First-principles data

[r²SCAN] rhombohedral indium gallium selenide In3GaSe6 [R3]: density of states within about 0.2 eV of the Fermi level = 0.124 states/eV per atom
[SOGGA] ZrTiClF5 [I4mm] (remark: not the ground state): density of states within about 0.4 eV of the Fermi level = 0.435 states/eV per atom, spin polarisation near the Fermi level = 94.44 %, largest spin moment on one atom = 1.458 μB
[HSE] tetragonal Nb-Pd compound Nb3Pd2 [I4/mmm]: lowest optical phonon at the zone centre (negative if imaginary) = 83.07 cm⁻¹
[SCAN+rVV10] PtSiO3 [C2/m]: electron effective mass = 1.13 electron masses
[HSE] Mg2C3 [C2/m], -1.5% biaxial strain in the (100) plane: calculated band gap = 2.70 eV
[rMS-RPBEl] rhombohedral sodium rhodium fluoride NaRhF6 [R-3] (remark: doubtful: it relaxed to a cell whose proportions differ from the given one's by over 8%): density of states within about 0.2 eV of the Fermi level = 0.739 states/eV per atom, spin polarisation near the Fermi level = -100 %, largest spin moment on one atom = 1.192 μB
[HSE] trigonal Sn2GeSi [P3m1]: lowest optical phonon at the zone centre (negative if imaginary) = 33.95 cm⁻¹
[LDA] zinc-blende SiGe [F-43m]: volume = 21.2 Å³ per atom
[optB88-vdW] Ir2GaAl [P4/mmm]: density of states within about 0.2 eV of the Fermi level = 0.462 states/eV per atom, mean Fermi velocity = 3.232 10⁵ m/s
[r²SCAN] triclinic MgTlAlSeTe3 [P1]: volume = 32.9 Å³ per atom
[GGA-PBEsol] tetragonal silver scandium indium sulfide Ag2ScInS4 [I-4], +2.4% shear strain between [001] and [100] (remark: without LO-TO splitting): highest zone-center phonon = 348 cm⁻¹
[GGA-PBEsol] fcc Pt, -0.5% biaxial strain in the (110) plane: calculated band gap = 0.00 eV; vs expt.: unstrained Pt (Fm-3m): band gap = 0 eV (a metal, no gap)
[PET-OMat-S (machine-learned potential)] trigonal KScSSe [P3m1] (remark: doubtful: the cell is unstable against strain in DFT): elastic constant C11 = 69.14 GPa, elastic constant C12 = 23.93 GPa, elastic constant C13 = 21.53 GPa, elastic constant C33 = 92.80 GPa, elastic constant C44 = -16.83 GPa
[SOGGA] tetragonal gallium aluminum phosphide GaAl2P3 [I-4m2], -1.2% uniaxial strain along [001]: volume = 20.1 Å³ per atom
[HSE] rhombohedral strontium tantalum nitride SrTaN2 [R-3m], on the lattice of CaTaN2: calculated band gap = 0.00 eV
[SOGGA11] tetragonal Sr-Mg-Au-Ga compound SrMg2AuGa [I4mm]: formation energy = -0.52 eV per atom